[rev-vdW-DF2] Cl4 Mn1 Sr1 (P2/m, #10): magnetic moment per atom = 0.8 Bohr magnetons per atom
[DFT-HSE06] Co3 Nb2 Zn2 (R-3m, #166), FM spin arrangement: magnetic moment per atom = 0.2 Bohr magnetons per atom
[DFT-PBEsol] Mn3 N2 (I4/mmm, #139), under biaxial strain of -1% in the (001) plane (remark: not the ground state): magnetic moment per atom = 1.3 Bohr magnetons per atom
[DFT-HSE06] Ba2 O6 Pr1 Ru1 (P4/mmm, #123), +1.5% [100] uniaxial strain (remark: doubtful): magnetic moment per atom = 0.3 Bohr magnetons per atom
[rSCAN] Fe1 Ga2 Zr2 (P4/mbm, #127): magnetic moment per atom = 0.3 Bohr magnetons per atom
[HISS] DyIBr (P21/m), on the lattice of LaIBr: magnetic moment per atom = 1.3 Bohr magnetons per atom
[DFT-HSE06] Fe1 Pd6 Pt2 (C2/m, #12), +4.5% [001]/[010] shear strain: magnetic moment per atom = 0.7 Bohr magnetons per atom
[B3PW91] Li1 Nd1 Se2 (R-3m, #166): magnetic moment per atom = 0.8 Bohr magnetons per atom
[DFT-PBEsol] Al2 Fe1 La3 O9 (Cmmm, #65), -0.8% [010] uniaxial strain: magnetic moment per atom = 0.1 Bohr magnetons per atom
[DFT (LDA)] CoPt3 (P4/nmm): magnetic moment per atom = 0.5 Bohr magnetons per atom [expt.: Co0.25Pt0.75 (Pm-3m): saturation moment per atom 0.7 μB]
[DFT (LDA)] Co2 Cu1 Pt1 (P4mm, #99): magnetic moment per atom = 0.8 Bohr magnetons per atom
[DFT-PBEsol] Li1 P2 Pd2 Sm1 (P-3m1, #164), +2.4% [1-100] uniaxial strain: magnetic moment per atom = 0.9 Bohr magnetons per atom
[DFT-PBEsol] Fe2 Mn5 Ni3 (C2/m, #12), cell parameters taken from Fe2Pt5Ni3 (remark: doubtful): magnetic moment per atom = 2.1 Bohr magnetons per atom
[DFT-PBEsol] InMgTiCl6 (P312): magnetic moment per atom = 0.1 Bohr magnetons per atom
[DFT (LDA)] Cr2 Hg1 O4 (I41/amd, #141), under biaxial strain of -2% in the (100) plane: magnetic moment per atom = 0.0 Bohr magnetons per atom
[DFT-PBEsol] Pu3Pb (P4mm): magnetic moment per atom = 0.0 Bohr magnetons per atom
[SOGGA] Co3 Fe3 Ni5 Pd1 (Pmm2, #25), under 4 GPa pressure: magnetic moment per atom = 1.4 Bohr magnetons per atom
[LDA+SOC] Cu1 Np1 S2 (P21/c, #14): magnetic moment per atom = 0.9 Bohr magnetons per atom
[PBEsol+SOC] C6H23N3NiO7S (P-1): magnetic moment per atom = 0.0 Bohr magnetons per atom
[DFT-PBEsol] Fe1 Sb1 Sc1 (P63mc, #186), FM spin arrangement: magnetic moment per atom = 0.5 Bohr magnetons per atom
[PBEsol+U] B2 NiO (remark: not the ground state): magnetic moment per atom = 1.0 Bohr magnetons per atom
[DFT-r2SCAN] C2 Ge1 Mn6 Si1 (I-42m, #121), +3% biaxial (001) strain at constant perpendicular cell length: magnetic moment per atom = 1.6 Bohr magnetons per atom
[DFT-PBEsol] D019 Fe3Ge (P63/mmc, #194), under biaxial strain of -1.2% in the (0001) plane: magnetic moment per atom = 1.5 Bohr magnetons per atom [expt.: Fe3Ge (P63/mmc): net moment 1.64 μB/atom (give or take 0.09, at 5 K, by vibrating-sample magnetometry, on a polycrystal)]
[AM05] VHg (R-3m) (remark: not the ground state): magnetic moment per atom = 0.3 Bohr magnetons per atom